According to hybrid DFT (HSE06), Tl₆AsPO₈ (#143) has a computed bandgap of 3.38 eV.
At the DFT-LDA level, SrGe₂Te₃ (#164) shows a computed bandgap of 1.05 eV.
According to DFT (PBEsol), LiSi₂P₃ (#44) (remark: doubtful: the gap is so narrow that the bands may be crossed or inverted) has a computed bandgap of 0.04 eV.
According to DFT (r2SCAN), InAl₂BN₄ (#111) (external pressure of 10 GPa) has a computed bandgap of 2.77 eV.
At the HSEsol+SOC level, Rh₂CuAl (#225) shows a computed bandgap of 0.00 eV.
At the HISS+SOC level, Cu₃PtGa₄ (#123) shows a computed bandgap of 0.00 eV.
According to hybrid DFT (HSE06), Hf₃Rh₃Ni₂B (#189) has a computed bandgap of 0.00 eV.
According to DFT (PBEsol), NaIrSe2 (R3m) has a computed bandgap of 0.53 eV.
According to DFT (PBEsol), Li₃AgSn₂O₆ (#4) has a computed bandgap of 0.44 eV.
At the HISS level, Y₂IrSi (#38) (under uniaxial strain of -1% in the [001] direction) shows a computed bandgap of 0.00 eV.
At the HISS level, YLuInF₇ (#38) shows a computed bandgap of 5.45 eV.
According to SG4, Ir₂Rh₂Cu (#8) (external pressure of 20 GPa) has a computed bandgap of 0.00 eV.
At the r2SCAN+D3(BJ) level, CuAgGa₂Br₈ (#5) shows a computed bandgap of 2.15 eV.
At the PBEsol+SOC level, HfPdAgCd (#216) shows a computed bandgap of 0.00 eV.
At the MVS level, Mg₂LaNbO₆ (#146) shows a computed bandgap of 4.20 eV.
At the HISS+SOC level, 1T-silicon ditelluride (under uniaxial strain of +1% in the [112̄0] direction) shows a computed bandgap of 0.00 eV.
At the hybrid DFT (HSE06) level, Hg2Zn3S3Te2 (R3m) shows a computed bandgap of 0.00 eV.
At the hybrid DFT (HSE06) level, K₅InO₄ (#10) shows a computed bandgap of 0.66 eV.
According to hybrid DFT (HSE06), CaAgGa₃ (#119) (same cell size and shape as CaMgGa₃) has a computed bandgap of 0.00 eV.
According to hybrid DFT (HSE06), Sr₂PdPtH₈ (#12) has a computed bandgap of 2.44 eV.
At the N12 level, MnS2 (R-3m) shows a computed bandgap of 0.00 eV. When MnS2 (Pa-3) is measured, the band gap is 2.0 eV (approximate value quoted from Zhou et al.).
According to hybrid DFT (HSE06), Au2RuBr6 (R-3) (on the lattice of Ag2RuBr6) has a computed bandgap of 0.00 eV.
At the B1WC level, SiSSe (#46) ((010)-plane biaxial strain: +1%) shows a computed bandgap of 3.57 eV.
At the DFT-LDA level, CdInPSe (R3m) (on the lattice of CdInPS) shows a computed bandgap of 0.66 eV.
According to hybrid DFT (HSE06), K₆O₂S (#162) (external pressure of 3 GPa) has a computed bandgap of 2.21 eV.
At the WC level, LaAgZnIn (#216) shows a computed bandgap of 0.00 eV.
According to DFT-LDA, monoclinic hafnium oxide (#14) (under biaxial strain of +2% in the (010) plane, other dimensions fixed) has a computed bandgap of 3.90 eV. Experiment gives unstrained HfO2 (monoclinic, P21/c) a band gap of 5.7 eV.
At the r2SCAN-L level, MgHg6Te7 (R3m) (-0.8% uniaxial strain along [0001]) shows a computed bandgap of 0.00 eV.
According to TPSSh, tin diselenide (#166) has a computed bandgap of 0.91 eV. Experiment gives SnSe2 (CdI2 type, P-3m1) a band gap of 1.03 eV (single crystal, 77 K, indirect, forbidden transitions, phonon energy ignored, optical absorption edge).
At the TPSSh level, InAl₂NP₂ (#119) (under uniaxial strain of -3% in the [001] direction) shows a computed bandgap of 1.19 eV.
At the HISS+SOC level, ordered Al₀.₇₅Ga₀.₂₅Te₀.₂₅Se₀.₅S₀.₂₅ (#6) shows a computed bandgap of 2.01 eV.
According to HLE17, PtCuPSe₂ (#36) has a computed bandgap of 0.00 eV.